Calculated properties

DFT-LDA predicts that ordered AlP0.75As0.25 [Amm2] has a lattice constant a of 3.879 Å, a lattice constant b of 7.764 Å and a lattice constant c of 10.96 Å. DFT (PBEsol) predicts that LiNO2 [Imm2] has a mean electronic relative permittivity of 2.820 and a long-wavelength refractive index (mean over directions) of 1.679. BLYP predicts that InN [F-43m] has an energy of formation of 0.01 eV per atom. Experimentally, InN (P63mc) has a formation enthalpy of -4.2 kcal/mol (298 K). DFT (PBEsol) gives the (001) Bi2Ca surface [Cmcm] (6.8-Å-thick slab) a work function of 3.94 eV. PBEsol+D3 predicts that the point defect Si_Ga in ordered In0.5Ga0.5Se0.5Te0.5 [P-6m2] (biaxially strained by -0.5% in the ordered crystal's own (0001) plane, 1 out of 8) (remark: doubtful) has a net spin moment of the cell of 0.114 μB and a largest spin moment on one atom of 0.022 μB. HSE06@PBE gives the (010) surface of AlGaAs2 [Cm] (17.9 Å film) an electron affinity of 3.60 eV. rev-vdW-DF2 gives the point defect Br_Te (next to 3 W) in TaTe4W [P-6m2] (25% Br-doped, under -3% (0001) epitaxial strain) (remark: doubtful) a density of states within about 0.4 eV of the Fermi level of 0.903 states/eV per atom. DFT (PBE) predicts that the (110) zinc blende InP surface (10.5-Å-thick slab) has an ionization potential of 5.18 eV. In the lab, the (110) surface of InP (F-43m) shows an ionisation energy of 5.85 eV ((110) face, photoemission). PET-OMat-S (machine-learned potential) predicts that AuCuIn6Ni4 [Immm] has a volume of 18.7 Å³ per atom. MACE-MPA-0 (machine-learned potential) gives ordered HfSn0.5Ge0.5SiN4 [Pm] an energy of formation of -0.79 eV per atom. HSE06@PBE gives the (001) ordered Si0.5Ge0.5 surface [C2/m] (20.1 Å film with H-terminated surfaces) an electron affinity of 3.55 eV. DFT (PBEsol) predicts that the (010) PdPtSi2 surface [Pmc21] (18.0-Å-thick slab) has a mean distance to the nearest neighbour of 2.406 Å, a distance between the film's outermost nuclei of 16.75 Å and a shortest distance between two atoms of 2.365 Å. vdW-DF-cx gives the (100) surface of Ir2NiSi6 [I4/mmm] (3.9 Å film) a work function of 4.63 eV. HSE06@PBE gives ordered Sn0.25Ge0.5Si0.25O2 [P-1] a calculated band gap of 3.69 eV. r2SCAN meta-GGA gives the point defect Ca_La in LaMg3 [Fm-3m] (substituted fraction x = 1/8) (remark: doubtful: it includes the strain energy of another functional's geometry) a substitution energy of 0.39 eV. DFT (PBE) predicts that a sheet of orthorhombic GeS [Pnma] (2-layer) has a calculated band gap of 1.59 eV. In the lab, GeS (Pnma) shows a band gap of 1.6 eV (nanostructure, 60 layers, absorption edge). MACE-MPA-0 (machine-learned potential) gives Fe5Ni [Cmmm] a bulk modulus of 181 GPa. r2SCAN meta-GGA predicts that Ge2Sb2Te5 [Cm] has a shortest distance between two atoms of 2.736 Å. r2SCAN meta-GGA gives the neutral point defect V_Ni in Co2NiSi6 [C2/m] (36-atom supercell, elemental reference states) a defect formation energy of 2.65 eV. DFT (PBEsol) gives O substituting for N (site 1 of 5) in GaAl4N5 [R3m] (20% O) (remark: doubtful: the moment doesn't fit the electron count, so bands are partly filled on this k-mesh) a net spin moment of the cell of 0.531 μB and a largest spin moment on one atom of 0.141 μB. DFT (PBEsol) gives the (110) LaZn2 surface [Imma] (5.9-Å-thick slab) a calculated band gap of 0.00 eV. SCAN predicts that the point defect Ta_Nb in NbS2Se2W [P-6m2] (substituted fraction x = 1/4) has a density of states within about 0.4 eV of the Fermi level of 0.361 states/eV per atom. DFT (PBE) gives the (100) surface of BaSn [Cmcm] (8.1 Å film) a work function of 3.13 eV. DFT (PBE) gives MgSiSb2 [Pna21] a lattice constant a of 7.564 Å, a lattice constant b of 9.034 Å, a lattice constant c of 7.275 Å, a density of 3.953 g/cm³, a mean distance to the nearest neighbour of 2.657 Å and a shortest distance between two atoms of 2.597 Å. DFT-LDA gives HfZrMoN3 [P3m1] a density of states within about 0.4 eV of the Fermi level of 0.416 states/eV per atom. HSE06@PBE predicts that CaF2 [Fm-3m] has a calculated band gap of 9.54 eV. In experiments on CaF2 (Fm-3m), the band gap is 12.0 eV (approximate value). MACE-MPA-0 (machine-learned potential) gives ordered Cd0.375Hg0.125Zn0.5Se [R3m] an elastic constant C44 of 14.61 GPa, a highest zone-centre vibration of the computed cell of 192.9 cm⁻¹, an energy of mixing from CdZnSe2 and HgZnSe2 in the R3m structure of 0.251 meV/atom, a Poisson's ratio (Hill average) of 0.336, a longitudinal speed of sound in a polycrystal of 3.533 km/s and a transverse speed of sound in a polycrystal of 1.758 km/s. HSE06@PBE predicts that a (100) film of ordered Mg0.8Zn0.2O (~13 Å thick ({211} of the parent cubic lattice), outermost Mg replaced by Sn) has a calculated band gap of 2.46 eV. DFT (PBE) predicts that the (001) Co3Ir2 surface [Immm] (19.4-Å-thick slab) has a mean distance to the nearest neighbour of 2.470 Å, a distance between the film's outermost nuclei of 17.79 Å and a shortest distance between two atoms of 2.383 Å. r2SCAN meta-GGA predicts that a neutral Hf vacancy (site 1 of 3) in HfZrN2 [Pm] (24-atom cell, from the pure elements) has a defect formation energy of 2.36 eV. DFT (PBE) predicts that the (110) surface of Cs2TiCl4Br2 [Imm2] (6.0 Å film) (remark: doubtful: it includes the strain energy of another functional's geometry) has a surface energy of 0.05 J/m². HSE06 hybrid DFT gives AsK4PZn [R3m] a calculated widest gap near the Fermi level of 1.626 eV and a calculated gap between filled and empty levels of 1.626 eV.